First-principles data

TaNbW2Si8 in Cmmm, Cmmm order with 50% unlike pairs by PET-OMAD-S (machine-learned potential) => compression modulus 190 GPa
cubic BaO3Ti, ε_biax = +0.8% in the (001) plane by r2SCANh => theoretical bandgap energy 2.91 eV [measured: unstrained BaO3Ti (Pm-3m): band gap = 3.41 eV (thermal gap from high-temperature equilibrium conductivity (above 600 C), conductivity minimum vs PO2)]
SnSi5C6 in Cm, +1.5% uniaxial strain along [001], other dimensions held by PBE => orientationally averaged effective hole mass (harmonic average) 0.688 mₑ, E_strained − E_unstrained 3.490 meV per atom, axial stress under uniaxial loading (tensile positive) 6.703 GPa
Cu3Ge in Pm-3m by PET-MAD-S 1.6 (machine-learned potential) => GH 39.25 GPa, Hill Young's modulus EH 106.1 GPa, elastic stiffness coefficient c11 155.5 GPa, elastic stiffness coefficient c12 101.8 GPa, elastic stiffness coefficient c44 50.67 GPa, Poisson's ratio νH in the Hill approximation 0.352
Tl3SbS3 in R3m, +4.5% shear strain between [0001] and [1-100] by PBEsol (remark: doubtful: the k-points may have missed a band edge, or a crossing of bands) => electron band mass 0.27 mₑ [measured: unstrained Tl3SbS3 (R3m): electron mass = 0.12 m_e (10 K, from exciton line shapes in wavelength-modulated reflection)]
CuAu-ordered InGaP2 in P-4m2, -0.75% uniaxial strain along [110] by PBEsol => softest optical mode frequency at q = 0 (negative if unstable) 78.67 1/cm
AsBi2SbSe3Te3, 2D sheet, in-plane εxx = εyy = +2% by HSE06 (remark: doubtful) => electron affinity 4.91 eV
ordered Sr0.25Ca0.75Si2 in C222, no. 21, [010] axis strained uniaxially by -2.4% by r2SCAN => longest Sr–neighbour distance in the first coordination sphere 3.294 angstrom, mean ε_trans 0.826 %
CrHf3N4 in Pm-3m, no. 221 by SevenNet-l3i5 (machine-learned potential) => softest optical mode frequency at q = 0 (negative if unstable) -146.4 1/cm
CuPdSn8 in C222, no. 21 by MACE-MPA-0 (machine-learned potential) (remark: without LO-TO splitting) => maximum zone-center phonon frequency (no LO-TO splitting) 140 1/cm
AuGaS2 in R-3m, no. 166 by PW91 => orientationally averaged effective hole mass (harmonic average) 0.548 mₑ
TaW2 in Fmmm, no. 69, ε_biax = +0.75% in the (001) plane by EAM (force field) => softest optical mode frequency at q = 0 (negative if unstable) 87.60 1/cm
Cu2Sb2Sr in P4/nmm, no. 129, ε_biax = +1% in the (001) plane by PET-OMAD-S (machine-learned potential) => average volume per atom 22.0 Å3/atom
cubic AgCl6Cs2Sb, ε_biax = +3% in the (001) plane by PBEsol => mean clamped-ion dielectric constant 4.632, mean long-wavelength refractive index 2.152, extraordinary minus ordinary refractive index 0.093
TiWO5 in Amm2, +2.4% biaxial strain in the (010) plane by PBE => longest W–neighbour distance in the first coordination sphere 2.067 angstrom, lattice strain perpendicular to the (010) planes -1.227 %
I2Sn, 2D sheet by LDA => electron affinity 4.33 eV
cubic perovskite O3PbSn by PBE0 => theoretical direct band gap 4.855 eV [measured: O3PbSn (Fd-3m): band gap = 2.8 eV (powder, UV-vis diffuse reflectance)]
Li3Y in Fm-3m, no. 225 by SevenNet-0 (machine-learned potential) => isotropic aggregate VP 4.259 km s⁻¹, aggregate shear-wave velocity VS 2.157 km s⁻¹, ΘD (elastic) 250.7 K
ErNbO4 in I-4m2 by PBEsol => net spin moment 0.50 μB per atom
GeTiCSn in R3m by r2SCAN (remark: doubtful: it includes the strain energy of another functional's geometry) => ΔHf 0.30 eV atom⁻¹
cubic AlCs3F6, uniaxially strained by +1% along [110], zero transverse strain by PBEsol => theoretical direct band gap 6.420 eV
Ge2HfO8Si in Pmmm, no. 47 by PBE => ΔHf -2.24 eV atom⁻¹
NaPb in P4/mmm by PBE => average volume per atom 29.1 Å3/atom [measured: NaPb (I41/acd): volume = 31.04 Å³/atom (diffraction)]
ordered W0.5Mo0.5 in Cmmm, no. 65, ε_biax = -0.75% in the (010) plane by EAM (force field) => softest optical mode frequency at q = 0 (negative if unstable) 156.3 1/cm